Calculated properties

compound; space group; system; method; remark; result; experimental value
In₃Al₂P₅; No. 5; (100) surface plane, film 18.1 angstroms in thickness; MS0; -; valence band maximum below the vacuum level 4.84 eV; -
HfB₂; No. 164; tin-for-hafnium substitution, 1 in every 18 substituted; rev-vdW-DF2; doubtful: it includes the strain energy of another functional's geometry; ΔE_sub 7.10 eV; -
SnGeBi₄Se₈; No. 8; two-dimensional structure, 1-layer-thick film; r²SCAN+D3(BJ); doubtful: the gap is so narrow that the bands may be crossed or inverted; calculated minimum direct energy gap 0.385 eV; -
La₃Au₈Al₃; No. 2; neutral gold vacancy defect (site 3 of 4), 28 atoms per supercell, pure elements as reference; DFT-HSE06; doubtful: it includes the strain energy of another functional's geometry; E_form 1.68 eV; -
Cr₂₃C₆; No. 225; gold-for-chromium substitution (4-fold site), 1 in every 23 substituted; mBEEF; -; ΔE_sub 0.39 eV; -
In₈As₃Sb₅; No. 160; neutral indium vacancy defect (site 6 of 8), 48-site supercell; DFT (LDA); doubtful; "net spin magnetisation per cell 0.375 μB; maximum site-projected spin moment 0.071 μB"; -
V₉Mo₂; No. 12; zirconium-for-vanadium substitution (site 3 of 5), 11.1% Zr-doped; DFT-PBEsol; -; D(E) averaged from about 0.4 eV below to about 0.4 eV above E_F 1.331 states/eV per atom; -
Ti₃Sb; No. 140; (101) surface plane, film 4.6 angstroms in thickness; HISS; doubtful: it includes the strain energy of another functional's geometry; E_surf 1.51 J/m^2; -
Rh₃Sn₇; No. 229; -; r²SCAN+D3(BJ)-ATM; -; D(E) averaged from about 0.4 eV below to about 0.4 eV above E_F 0.344 states/eV per atom; -
Sn₄Si₄C₅Ge₃; No. 1; iron-for-silicon substitution (site 2 of 4), 1 in every 8 substituted; DFT-r2SCAN; -; "a 3.537 Å; b-axis length 6.457 Å; lattice constant c 12.20 Å; average distance from the dopant site to its 2 nearest neighbors 1.970 Å; relative change in mean atomic volume -0.792 %"; -
SmScSi; I4/mmm; (001) surface, 7.8 Å film; DFT-PBEsol; -; "mean nearest-neighbour distance 2.934 Å; slab thickness between the outermost nuclei 5.462 Å; minimum distance between any two atoms 2.844 Å"; -
InMnVF₆; No. 149; (112̄0) surface plane, film 5.5 angstroms in thickness; PBEsol+U; -; net magnetization 0.78 Bohr magnetons per atom; -
SnGe₄Si₉; No. 160; neutral silicon vacancy defect (site 5 of 9), 42-site supercell; OFR2; -; D(E) averaged from about 0.4 eV below to about 0.4 eV above E_F 0.144 states/eV per atom; -
NiAs-type AlP; P63/mmc; -; MS-PBEl; doubtful; D(E) averaged from about 0.4 eV below to about 0.4 eV above E_F 0.178 states/eV per atom; -
Nb₃Ta₂N₅; No. 8; -; MACE-MPA-0 (machine-learned potential); -; elastic-constant Debye temperature T_D 600.9 K; -
In5P2As3; C2; (100) surface, 19.0 Å film; DFT-HSE06; -; calculated minimum direct energy gap 1.358 eV; In5P2As3 (alloy, F-43m): band gap = 0.79 eV (film, 77 K, photoluminescence)